Formula & Symmetry & observed & Theory & Remark & ΔH$_{f}$ [eV atom⁻¹] \\
\hline
kesterite-type Cu$_{2}$ZnSnS$_{4}$ & - & formation enthalpy -467.6 kJ/mol & SevenNet-0 (machine-learned potential) & - & -0.47 \\
LaAlNb$_{2}$O$_{8}$ & Cm & - & MACE-MPA-0 (machine-learned potential) & doubtful: it relaxed to a cell whose proportions differ from the given one's by over 8% & -2.94 \\
RuTiSi4 & R-3m & - & PET-OMat-S (machine-learned potential) & - & -0.31 \\
MoPBr & P-6m2 & - & PBE+D3(BJ) & - & -0.08 \\
ordered Hf$_{0.5}$Zr$_{0.5}$NbO$_{4}$ & Pm & - & PBEsol & - & -3.04 \\
TaMoS$_{3}$Se & P3m1 & - & LDA & doubtful: it includes the strain energy of another functional's geometry & -1.06 \\
B$_{3}$N$_{2}$Sb & P$\bar{6}$m2 & - & rev-vdW-DF2 & - & 1.45 \\
BaAl2HfO6 & R32 & - & r²SCAN+D3(BJ)-ATM & - & -3.18 \\